First-principles data

Task: estimate the r²SCAN result for Mg2V3O8 (space group C2/m).
Answer: maximum site-projected spin moment 0.830 μB

Q: What does BEEF-vdW give for MnPdO4 (space group P2_1/c)?
A: The maximum site-projected spin moment is 2.534 μB.

Task: estimate the HISS result for the (010) surface plane of Sc2MnNiO6 (space group P2_1/c) (8.0 Å thick) (remark: not the ground state).
Answer: maximum site-projected spin moment 2.782 μB

Task: estimate the r²SCAN result for As at the O position in B1 SrO (1 in every 16 substituted).
Answer: maximum site-projected spin moment 0.331 μB

Task: estimate the r²SCAN result for the (11-20) surface of AuCoO2 (space group R-3m) (12.9 Å film).
Answer: maximum site-projected spin moment 2.641 μB

Q: What does GGA-PBEsol give for the (100) surface plane of trirutile NiSb2O6 (4.7 Å thick)?
A: The maximum site-projected spin moment is 1.512 μB.

Q: What does HSE give for ScVP2O8 (space group C2/m)?
A: The maximum site-projected spin moment is 1.876 μB.

Task: estimate the r²SCAN result for Cu substituting for Ni in NiC2O4 (space group P21/c) (1 in 4) (remark: not the ground state; doubtful).
Answer: maximum site-projected spin moment 1.702 μB

Q: What does TASK give for InMnF3 (space group Ama2) (remark: not the ground state)?
A: The maximum site-projected spin moment is 4.658 μB.

Task: estimate the HSE result for Sr2FeAlO6 (space group P4/mmm).
Answer: maximum site-projected spin moment 3.208 μB

Task: estimate the GGA-PBEsol result for the (010) surface plane of ErSeO3Cl (space group Pnma) (6.9 Å thick).
Answer: maximum site-projected spin moment 2.834 μB

Q: What does GGA-PBEsol give for Sr2CoTeO6 (space group P2_1/c)?
A: The maximum site-projected spin moment is 2.498 μB.
Measurements on Sr2CoTeO6 (P21/c) find an ordered moment of 2.15 μB (for Co, at 2.9 K, by neutron diffraction, on a powder).

Q: What does LDA+U give for Ag substituting for Cu (site 2 of 3) in Cu3ZnF8 (space group Cm) (1 in 9)?
A: The maximum site-projected spin moment is 0.826 μB.

Task: estimate the BLYP result for the (111) surface of Tl2ReCl6 (space group Fm-3m) (5.6 Å film) (remark: not the ground state).
Answer: maximum site-projected spin moment 2.102 μB

Q: What does DFT-LDA give for the (100) surface plane of NpFe2Si2 (space group I4/mmm) (3.9 Å thick) (remark: doubtful: the result may have an error that comes from the set-up or the analysis)?
A: The maximum site-projected spin moment is 1.104 μB.

Task: estimate the GGA-PBEsol result for neutral Cl on the Cu site in H4CuBO4Cl (space group P4/n) (44-atom simulation cell).
Answer: maximum site-projected spin moment 0.688 μB